compound	space group	case	functional	remark	CBM depth below vacuum [eV]	measured
Al5GaTe2Se4	-	2D sheet	DFT-LDA	doubtful	4.07	-
SnGeSi	C2/m	(001) surface, 16.0 Å film, hydrogen-capped	r2SCAN+D3(BJ)	-	3.90	-
trigonal platinum disulfide	P-3m1, No. 164	2D sheet, 4 layers	HSE03	-	4.91	-
(010) monoclinic Mg2CdZnO4 surface	Cm, No. 8	5.1 Å film	WC	-	3.56	-
(11-20) trigonal Ga2AlAs3 surface	P3m1, No. 156	8.0 Å film	HSE06@PBE	-	3.78	-
tetragonal SiS2	I-42d	(110) surface, 7.8 Å film	HSEsol	-	4.16	-
Sn2SeTe	R-3m	(11-20) surface, 8.8 Å film	DFT (PBE)	-	3.90	-
trigonal Ga2TeSe	P3m1, No. 156	2D sheet, 2 layers	DFT-LDA	doubtful	4.64	-
(110) cubic cesium hexafluorosilicate surface	Fm-3m, No. 225	12.5 Å film	DFT (PBEsol)	-	1.26	-
theta-Al2O3	C2/m	(100) surface, 17.4 Å film	DFT (PBE)	-	2.57	Al2O3 (phase not stated): electron affinity = 1.35 eV
(110) cubic CsO4Cl surface	-	5.7 Å film	PBE+D3(BJ)	doubtful: the cells may differ in a second way, such as a distortion that only some of them made, so their differences needn't come from the stated change	1.37	-
monoclinic indium monoselenide	-	2D sheet, 2 layers	HSE06@PBE	-	3.74	InSe (layered, R3m): electron affinity = 4.45 eV (few layers)